Simulation summary

Compound	Symmetry	Method	Result	experimental value
La3Ga4Ge	#140	r²SCAN	Ga–Ga nearest-neighbor distance 2.60 Å; La–Ge nearest-neighbor distance 2.93 Å	-
Cs2EuAt4	#139	HSE	theoretical band gap E_g 2.99 eV	-
BaAgVS4	#11	HSE	theoretical band gap E_g 1.83 eV	-
ordered VSe1.5S0.5	#187	r²SCAN + SOC	magnetic anisotropy constant K -0.89 MJ/m³; E_MCA -0.33 meV per magnetic atom	-
C9H11AlO2S	#2	r²SCAN+rVV10	band gap pressure coefficient -186 meV/GPa; theoretical dE_g/d ln V 1.72 eV; theoretical slope of the minimum direct gap vs. ln(V/V_0) 1.72 eV; modulus of hydrostatic compression 9.2 GPa	-
La8PdAu2	#12	r²SCAN	CIELAB lightness 85; CIE a* -1; color parameter b* 5; C* 5	-
La2O(CN2)2	#15	r²SCAN	atomic volume 13.9 A^3/atom	volume 13.86 Å³/atom (diffraction)
SrPtIn5	#123	r²SCAN	rigidity modulus 29.8 GPa; Young's modulus 76.3 GPa; Poisson coefficient 0.28; mass density 8.18 g/cc; modulus of hydrostatic compression 57.6 GPa; A_U 0.16	-
Rb3Sr2NpSe6	#12	r²SCAN+rVV10	electron mass parallel to the a-axis 1.3 mₑ; m_e*[010] 21 mₑ	-
Sr2Ir3O8	C2/m	r²SCAN	band gap pressure coefficient -5.1 meV/GPa; theoretical dE_g/d ln V 0.63 eV; theoretical slope of the minimum direct gap vs. ln(V/V_0) 1.01 eV; relative change in magnetic moment per unit volumetric strain, (dM/M)/(dV/V) 0.67; modulus of hydrostatic compression 123 GPa	-
CeSbO4Cl	#12	r²SCAN	ΔE(VB1–VB2) 0.00 eV	-
SrScCmO4	#36	r²SCAN	V_zz at the Sr nucleus 7.15 ×10²¹ V/m²; EFG asymmetry parameter η at the Sr site 0.71; magnitude of e²qQ/h at the Sr site 52.7 MHz; max. NQR freq. (Sr) 8.42 MHz; V_zz at the Sc nucleus 3.68 ×10²¹ V/m²; EFG asymmetry parameter η at the Sc site 0.64	-